Simulation summary

Formula	Symmetry	System	Functional	Remark	Volume per atom [A^3/atom]	experiment
WAl5	R32	-2% biaxial strain in the (10-10) plane	OFR2	-	14.6	-
Ta3MoC4	Pm-3m	-	r2SCAN	-	11.0	-
beta′-MoO$_3$	-	1.5 GPa	PET-OMAD-S (machine-learned potential)	-	12.9	MoO3 (P21/c) at ambient pressure: volume 13.34 Å³/atom (diffraction)
Rb3Na6SbAs2O12	I222	-	SevenNet-0 (machine-learned potential)	-	17.0	-
PtRh$_2$Mo	Pmm2	-	MACE-MPA-0 (machine-learned potential)	-	14.8	-
NiRh2Ti3	P-3m1	-	PBEsol	-	14.1	-
ordered Mg$_{0.5}$Cd$_{0.5}$S$_{0.875}$Se$_{0.125}$	P3m1	-	PBEsol	-	24.1	-
ZnSnPbSe$_3$	I4mm	3 GPa	PET-MAD-S 1.6 (machine-learned potential)	-	24.6	-
ZnAg$_2$BaSi	Imm2	-	r2SCAN+SOC	-	22.6	-
In$_3$Al$_4$As$_4$Bi$_3$	R3m	4 GPa	PBEsol	-	27.0	-
CoHgC$_4$N$_4$Se$_4$	I$\bar{4}$	biaxially strained by -0.8% in the (001) plane	r2SCAN	doubtful: it relaxed to a cell whose proportions differ from the given one's by over 8%	22.1	unstrained CoHgC4N4Se4 (I-4): volume 21.00 Å³/atom (213 K, diffraction)
NaCl-type YSe	-	3 GPa	PBEsol	-	22.3	YSe (Fm-3m) at ambient pressure: volume 23.19 Å³/atom (diffraction)
Ni$_2$Sc$_2$Se$_7$	Fd$\bar{3}$m	-	r2SCAN	-	20.5	-
SnCu$_2$BaGe	I4mm	biaxially strained by +1.2% in the (001) plane	r2SCAN	-	22.2	-
SrCa3O4	Pm-3m	-	SevenNet-l3i5 (machine-learned potential)	-	15.1	-
InAl3STe5	Cm	at 3 GPa	rVV10	-	28.2	-